- 4H-ZnS in P63mc: r²SCAN cell volume per atom 20 Å³/atom [measured: volume = 19.81 Å³/atom (4-layer polytype, diffraction)]
- NbBiTe2 in P-3m1: MACE-MPA-0 (machine-learned potential) cell volume per atom 27 Å³/atom
- Al2Ga2Sr in Imm2: PBEsol cell volume per atom 21 Å³/atom
- lead zirconate titanate 50/50 in P4mm: PBEsol cell volume per atom 13 Å³/atom